Q: What does MACE-MPA-0+D3(BJ) (machine-learned potential) give for lithium zinc thiophosphate (space group I-4, tetragonal) (at 0.5 GPa)?
A: The K0 is 43 GPa.

Q: What does rev-vdW-DF2 give for AuBS2 (space group Pmc21)?
A: The calculated density is 5.750 g/cm³, the average nearest-neighbor distance is 2.031 Å, the lattice constant a is 3.057 Å, the unit cell dimension b is 4.261 Å, the lattice constant c is 12.06 Å and the mean distance between the gold site and the 5 closest atoms is 2.707 Å.

Q: What does PBE+U give for Rb2KNiO3 (space group P21/c, monoclinic)?
A: The lattice constant a is 7.504 Å, the unit cell dimension b is 6.861 Å, the lattice constant c is 10.82 Å and the angle between the a and c axes of the conventional cell is 95.00 deg.

Task: estimate the HSE06@PBE result for GaAlAsSb (space group R3m) (-2% uniaxial strain along [0001]).
Answer: calculated direct band gap 1.038 eV

Q: What does LAK give for GeSiO4 (space group P-421m, tetragonal) (+1.5% uniaxial strain along [001], other dimensions held)?
A: The calculated direct band gap is 3.854 eV.

Measurements on CaIrO3 (Cmcm) at ambient pressure find a saturation moment per atom of 0.008 μB (polycrystal, 5 K, SQUID magnetometry).
Q: What does optB88-vdW give for CaIrO3 (space group Cmcm) (at 16 GPa) (remark: doubtful)?
A: The net magnetization is 0.0 μB/atom.

Task: estimate the AM05 result for hexagonal-diamond Ge (space group P63/mmc) (at 1.5 GPa).
Answer: min. optical phonon freq. at Γ (imag. as negative) 48.98 1/cm

Q: What does DFT-PBEsol give for ScIn3Al2N6 (space group P3m1, trigonal)?
A: The cell volume per atom is 14 Å3/atom.